{"formula": "39R-silicon carbide", "sg": "No. 160", "case": "+2.25% [0001] uniaxial strain, lateral dimensions fixed", "experiment": "unstrained SiC (phase not stated): electron mass 0.6 m_e", "xc": "GFN1-xTB (tight binding)", "CBM effective mass [m_0]": 0.64}
{"formula": "B6N5P", "sg": "No. 8", "case": "(001) in-plane biaxial strain of -1.5%", "xc": "rev-vdW-DF2", "remark": "doubtful: the result may have an error that comes from the set-up or the analysis", "relative change in the (001) interplanar spacing [%]": 4.009}
{"formula": "wurtzite gallium nitride", "sg": "No. 186", "case": "(0001) in-plane biaxial strain of -1.5%", "xc": "Tersoff (force field)", "strain-induced change in total energy [meV atom⁻¹]": 6.905, "average in-plane stress (σ_xx + σ_yy)/2 (tensile > 0) [GPa]": -6.589}
{"formula": "Sc5AlN6", "sg": "No. 12", "xc": "DFT (PBEsol)", "remark": "without LO-TO splitting", "highest optical phonon frequency at Γ [cm^-1]": 669}
{"formula": "RbSbF6", "sg": "R-3", "experiment": "a = 7.67 Å (single crystal, single-crystal X-ray diffraction)", "xc": "DFT (PBEsol)", "lattice parameter a [angstrom]": 7.683, "cell parameter along the c axis [angstrom]": 7.741, "volumetric mass density [g/cc]": 4.043, "mean NN distance [angstrom]": 2.041, "shortest Sb–neighbor distance in the first coordination shell [angstrom]": 1.909, "longest Sb–X distance (X = first-shell neighbor) [angstrom]": 1.909}
{"formula": "rhombohedral LaAlO3", "sg": "R-3c", "experiment": "band gap 5.6 eV (single crystal, optical measurement)", "xc": "GW (G₀W₀@PBE)", "computed energy gap [eV]": 5.83}
{"formula": "ZrIn8", "sg": "No. 139", "xc": "PET-OMat-S (machine-learned potential)", "volume [A^3/atom]": 25.6}
{"formula": "Co4InBi", "sg": "No. 187", "xc": "r2SCAN meta-GGA", "ΔH_f [eV per atom]": 0.49}
{"formula": "Cu2SbBr", "sg": "P3m1", "xc": "DFT (PBEsol)", "volumetric mass density [g/cc]": 6.356, "mean NN distance [angstrom]": 2.403, "lattice parameter a [angstrom]": 3.626, "cell parameter along the c axis [angstrom]": 7.543, "average distance from the Cu site to the atoms in its nearest-neighbour shell [angstrom]": 2.467}
{"formula": "VTiSi", "sg": "No. 216", "xc": "r2SCAN meta-GGA", "net magnetic moment μ [μB per atom]": 1.43}
{"formula": "cubic perovskite yttrium orthoaluminate", "case": "at 2.5 GPa", "xc": "DFT (PBE)", "computed energy gap [eV]": 2.94}
{"formula": "WMoN2", "sg": "Imm2", "case": "-1% uniaxial strain along [100]", "xc": "PET-OMAD-S (machine-learned potential)", "volume [A^3/atom]": 10.0}
{"formula": "RuMnAl2", "sg": "No. 123", "xc": "SevenNet-0 (machine-learned potential)", "volume [A^3/atom]": 13.4}
{"formula": "Cs2NaAuCl6", "sg": "No. 139", "case": "+2.4% (110) biaxial strain, out-of-plane dimension fixed", "xc": "DFT (PBEsol)", "directional harmonic mean hole mass ⟨1/m_h*⟩⁻¹ [m_0]": 2.502}
{"formula": "BaSr2Sn3O6", "sg": "C2", "case": "-3.6% biaxial strain in the (001) plane", "xc": "HSE03", "computed E_g (direct) [eV]": 0.576}
{"formula": "AlB2-type ThAl2", "case": "+2.4% [0001] uniaxial strain", "xc": "r²SCAN+rVV10", "remark": "doubtful", "mean carrier speed at the Fermi energy [10⁵ m/s]": 4.688}
{"formula": "TiW", "sg": "No. 65", "xc": "DFT (PBE)", "lowest zone-centre optic mode frequency (negative when imaginary) [cm^-1]": 144.9}
{"formula": "Co3Ge2Se2", "sg": "No. 166", "xc": "DFT (PBE)", "DOS within ~0.2 eV of E_F [states/eV per atom]": 0.649}
{"formula": "ordered TaW0.5Mo0.5Se4", "sg": "No. 156", "xc": "PBE+D3(BJ)", "ΔH_f [eV per atom]": -0.70}
{"formula": "rock-salt GaP", "sg": "Fm-3m", "experiment": "GaP (F-43m): density 4.13 g/cm³ (theoretical density)", "xc": "DFT (PBE)", "volumetric mass density [g/cc]": 4.867, "mean NN distance [angstrom]": 2.580, "lattice parameter a [angstrom]": 5.160, "smallest separation between any gallium atom and another atom [angstrom]": 2.580}
{"formula": "TaWMo2As4", "sg": "No. 25", "case": "cell parameters taken from TaWMo2P4", "xc": "vdW-DF-cx", "DOS within ~0.2 eV of E_F [states/eV per atom]": 0.448}
{"formula": "Hf3S5Se", "sg": "No. 156", "experiment": "Hf3S5Se (alloy, P-3m1): band gap 1.73 eV (300 K, optical absorption edge)", "xc": "DFT (PBE)", "computed energy gap [eV]": 0.42}
{"formula": "ordered Sc0.25In0.5Ga0.25N", "sg": "No. 156", "xc": "PBEsol0", "computed E_g (direct) [eV]": 2.205}
{"formula": "ordered Mg0.25Cd0.75S0.375Se0.625", "sg": "No. 8", "case": "(001) in-plane biaxial strain of -1%", "xc": "r2SCAN meta-GGA", "longest S–X distance (X = first-shell neighbor) [angstrom]": 2.571, "relative change in the (001) interplanar spacing [%]": 1.149}
{"formula": "CrVO4-type ferric vanadate", "case": "strained +1.5% in shear between [001] and [010]", "xc": "r2SCAN meta-GGA", "remark": "not the ground state", "net magnetic moment μ [μB per atom]": 0.83}
{"formula": "fluorite-type Al2Cu", "case": "at 20 GPa", "experiment": "Al2Cu (I4/mcm) at ambient pressure: volume 14.96 Å³/atom (diffraction)", "xc": "PBE+D3", "volume [A^3/atom]": 13.5}
{"formula": "Cs2SrZnBr6", "sg": "No. 87", "xc": "PET-OMat-S+D3(BJ) (machine-learned potential)", "compression modulus [GPa]": 24}
{"formula": "Sn2PbSi", "sg": "No. 160", "xc": "DFT (PBEsol)", "volumetric mass density [g/cc]": 6.074, "mean NN distance [angstrom]": 2.677, "lattice parameter a [angstrom]": 4.500, "cell parameter along the c axis [angstrom]": 22.11, "avg. NN distance at the Pb site (4 neighbors) [angstrom]": 2.774}
{"formula": "InSb3Se6", "case": "two-dimensional crystal", "xc": "HSE06@PBE", "remark": "doubtful", "ionization potential (IP) [eV]": 5.43}
{"formula": "TaW3", "sg": "No. 10", "xc": "r²SCAN+rVV10", "volume [A^3/atom]": 16.1}
{"formula": "CoMoO3F2", "sg": "No. 63", "xc": "r2SCAN meta-GGA", "max. atomic spin moment m_s [μ_B]": 2.760}
{"formula": "TiSeS", "case": "two-dimensional crystal", "xc": "DFT (PBE)", "electron work function [eV]": 5.49}